* magnesium zinc oxide (Mg2ZnO3) [#164], +1% biaxial strain parallel to (0001): revTPSS direction-averaged hole mass mh (harmonic mean) 1.060 m₀, energy difference ΔE with respect to the unstrained lattice 1.425 meV per atom, average in-plane stress (tensile positive) 3.523 GPa
* RbCd2AsS [#119]: DFT-PBE unit-cell edge length a 4.694 Å, c lattice constant 14.97 Å, D_calc 4.200 g/cm3, average nearest-neighbor distance 2.695 Å
* Rb2HfClI5 [#107], at 2 GPa: PET-MAD-S 1.6 (machine-learned potential) V/N 37 Å3/atom
* SrC2N2S2 [#15]: GLLB-SC computed lowest direct bandgap 6.315 eV
* TiSiN2O [#9], ε_[001] = -0.5%, uniaxial: PBE+rVV10L computed band gap 2.5 eV
* ordered NiGe0.25Si0.75 [#146], +1.5% biaxial strain parallel to (0001): DFT-PBEsol energy difference ΔE with respect to the unstrained lattice 4.114 meV per atom, average in-plane stress (tensile positive) 3.642 GPa
* ordered Ge1.5Si1.5N4 [#174], +1.5% biaxial strain parallel to (0001): DFT-PBE (remark: doubtful) direction-averaged hole mass mh (harmonic mean) 2.587 m₀
* magnesium cadmium zinc sulfide (Mg2CdZn3S6) [#156]: mBJ direction-averaged hole mass mh (harmonic mean) 0.826 m₀
* ordered Ge0.75Sn0.25 [#156]: DFT-PBE enthalpy of formation 0.0 eV/atom
* hexagonal BaTiO3 [P63/mmc], -2% biaxial strain in the (0001) plane: rigid-ion Morse (force field) energy difference ΔE with respect to the unstrained lattice 11.11 meV per atom, average in-plane stress (tensile positive) -6.947 GPa
* scandium yttrium nitride (Sc2YN3) [#139]: PET-OMat-S (machine-learned potential) VRH shear modulus G 133.6 GPa, aggregate Young's modulus Y (VRH) 319.0 GPa, elastic constant C11 355.5 GPa, elastic constant C12 73.53 GPa, elastic constant C13 89.39 GPa, elastic constant C33 347.8 GPa
* strontium lead titanium sulfide (SrPbTi2S6) [#123]: PW91 density of states within about 0.2 eV of the Fermi energy 0.296 states/eV per atom
* Pt-Zn compound PtZn2 [#225]: rSCAN enthalpy of formation -0.4 eV/atom
* NbO2 [I41/a]: DFT-PBE computed lowest direct bandgap 0.552 eV
* CaNi6As4 [P-6m2]: DFT-PBE enthalpy of formation -0.4 eV/atom
* Cd-In compound Cd3In [#221]: rev-vdW-DF2 V/N 23 Å3/atom
* CaZnGeAs2 [P-6m2]: rev-vdW-DF2 computed band gap 0.0 eV
* Ba2CdGeO5 [#25]: DFT-PBE enthalpy of formation -1.8 eV/atom
* Mo3ReS5Se3 [#8]: PBE+D3(BJ) shortest center-to-vertex distance in the Mo coordination polyhedron 2.396 Å, maximum first-shell bond length around molybdenum 2.569 Å
* lanthanum palladium zinc oxide (La4PdZnO8) [#12]: DFT-r2SCAN (remark: doubtful) direction-averaged hole mass mh (harmonic mean) 1.527 m₀
* rock-salt PbSe: PET-MAD-S 1.6 (machine-learned potential) V/N 30 Å3/atom; vs experiment: volume 28.67 Å³/atom (298 K, diffraction)
* Ni-Pd compound NiPd [#164], under uniaxial strain of -2.25% in the [1-100] direction, other dimensions fixed: DFT-PBE total magnetic moment per atom 0.5 μB per atom
* ordered ScIn0.5Ga0.5O3 [#187]: SevenNet-0 (machine-learned potential) (remark: without LO-TO splitting) highest-frequency Γ mode without LO–TO splitting 678 1/cm
* stephanite (Ag5SbS4), +2% biaxial strain parallel to (010): DFT-PBEsol computed lowest direct bandgap 0.512 eV; vs experiment: unstrained Ag5SbS4 (stephanite, Cmc21): band gap 1.6 eV